Calculated properties

[DFT (LDA)] CoCu [P4/mmm]: isotropic aggregate VP = 5.718 km s⁻¹, aggregate shear-wave velocity VS = 2.729 km s⁻¹, Debye temperature (elastic) = 417.4 K
[DFT (LDA)] CSi₇ [R3m], (112̄0) surface, 3.7 Å film: ionization potential (IP) = 5.28 eV
[r²SCAN+D3(BJ)] ordered Bi₂S₁.₅Se₁.₅ [C2/m], freestanding sheet, 2 layers: ionization potential (IP) = 5.97 eV
[DFT (LDA)] YCuZnP₂ [P3m1], neutral Cu vacancy defect (Vac_Cu), 30-atom cell, from the pure elements (remark: doubtful: it includes the strain energy of another functional's geometry): formation energy E_f = 0.97 eV
[PBE+D3(BJ)] ordered MoSe₁.₅Te₀.₅ [P3m1], neutral Te interstitial (Teᵢ), 24-atom cell, from the pure elements (remark: doubtful: the cells may differ in a second way, such as a distortion that only some of them made, so their differences needn't come from the stated change): formation energy E_f = 3.73 eV
[PET-MAD-S 1.6 (machine-learned potential)] PbS₂ [I4/mcm]: V/N = 24.0 Å³/atom
[DFT-PBE] wurtzite AlN, (112̄0) surface, 7.8 Å film: mean distance to the closest neighbouring atom = 1.848 Å, slab thickness between the outermost nuclei = 6.240 Å, shortest nearest-neighbor distance = 1.796 Å
[DFT-PBEsol] Ti₂Ru₂IrRhAl₂ [I4mm], Ir-site Co (Co_Ir), 1 in 4: substitutional energy = 0.96 eV
[DFT-PBEsol] TaW₂C₃ [P6̄m2], (112̄0) surface, 4.4 Å film: work function Φ = 4.44 eV
[PET-MAD-S 1.6 (machine-learned potential)] CuSn₄ [Ccce] (remark: doubtful; without LO-TO splitting): highest Γ-point phonon frequency = 158 cm⁻¹
[rVV10] IrO₂ [P4₂/mnm] (remark: doubtful: it includes the strain energy of another functional's geometry): formation energy from the elements = -1.00 eV atom⁻¹ [measured: formation enthalpy = -57.4 kcal/mol (298 K)]
[DFT-r2SCAN] Cu3Sn [Pmmn] (remark: doubtful: it includes the strain energy of another functional's geometry): formation energy from the elements = 0.03 eV atom⁻¹ [measured: formation enthalpy = -32.8 kJ/mol, or -0.085 eV/atom (orthorhombic Cu3Ti type)]
[DFT-r2SCAN] SrZn₂Sb₂ [P3̄m1], (112̄0) surface, 4.5 Å film: theoretical Eg = 1.48 eV [measured: bulk SrZn2Sb2 (P-3m1): band gap = 0.27 eV (polycrystal, thermal gap from the Seebeck maximum)]
[WC] InGaAlAs₃ [Imm2], (010) surface, 6.2 Å film (remark: doubtful: it includes the strain energy of another functional's geometry): surface formation energy = 0.73 J m⁻²
[DFT-r2SCAN] WReO₆ [Fm3̄m], W-site Nb (Nb_W), 1 in 4 (remark: doubtful): substitutional energy = -1.18 eV
[LAK] GeC₇ [P4̄3m] (remark: doubtful: it includes the strain energy of another functional's geometry): formation energy from the elements = 0.74 eV atom⁻¹